Calculated properties

When RbY$_{3}$C$_{5}$N$_{10}$ [P2$_{1}$/m] is calculated with HSE06, the calculated band gap is 3.61 eV.

When ilmenite-type LiAsO$_{3}$ is calculated with HSE06, the calculated band gap is 5.86 eV.

When ZnSbO3F [Cm] is calculated with QSGW, the calculated band gap is 4.81 eV.

When HgZnGa3As3Se2 [Pmn21] is calculated with r²SCAN+rVV10, the calculated band gap is 0.72 eV.

We ran r2SCAN on Sn$_{5}$Pt$_{5}$Nb$_{4}$ [I$\bar{4}$] and found that its calculated band gap is 0.95 eV.

We ran HSE06 on AlBO$_{3}$ [C2/c] and found that its calculated band gap is 8.58 eV.

We ran r²SCAN+rVV10 on zircon-type ScVO4 [I41/amd] and found that its calculated band gap is 3.01 eV. Measurements on it find an optical gap of 3.49 eV (77 K, lowest band of the luminescence excitation spectrum).

We ran G0W0 with spin-orbit coupling on SnZnAgLiTe$_{4}$ [I$\bar{4}$] and found that its calculated band gap is 1.44 eV.